Simulation summary

MACE-MPA-0 (machine-learned potential) gives ordered Ba0.5Sr0.5Zr0.5Ti0.5O3 (space group No. 47) a shear modulus (Hill average) of 89.08 GPa, a Young's modulus (Hill average) of 224.8 GPa, a Poisson's ratio (Hill average) of 0.262, a longitudinal speed of sound in a polycrystal of 7.080 km/s, a transverse speed of sound in a polycrystal of 4.021 km/s and an elastic Debye temperature of 554.0 K.
PET-OMat-S (machine-learned potential) predicts that HgAg6Cl8 (space group No. 225) has a shear modulus (Hill average) of 5.35 GPa, a Young's modulus (Hill average) of 15.27 GPa, an elastic constant C11 of 41.69 GPa, an elastic constant C12 of 30.68 GPa, an elastic constant C13 of 31.31 GPa and an elastic constant C33 of 41.39 GPa.
LAK gives zinc blende GaN a shear modulus (Hill average) of 89.02 GPa, a Young's modulus (Hill average) of 227.6 GPa, an elastic constant C11 of 230.0 GPa, an elastic constant C12 of 141.9 GPa and an elastic constant C44 of 142.0 GPa. When it is measured, the C11 is 285 GPa (4.7 K, picosecond acoustics). When GaN (F-43m) is measured, the Young's modulus is 293 GPa (film, Berkovich nanoindentation), the C12 is 149 GPa (film, 515 nm, 295 K, surface Brillouin scattering) and the C44 is 157.7 GPa (film, 515 nm, 295 K, surface Brillouin scattering). When GaN (wurtzite, P63mc) is measured, the shear modulus is 121 GPa (single crystal, indentation).
SevenNet-0 (machine-learned potential) predicts that ScInGa2O6 (space group R3) has a shear modulus (Hill average) of 66.10 GPa, a Young's modulus (Hill average) of 176.6 GPa, an elastic constant C11 of 291.9 GPa, an elastic constant C12 of 151.1 GPa, an elastic constant C13 of 119.5 GPa and an elastic constant C33 of 255.1 GPa.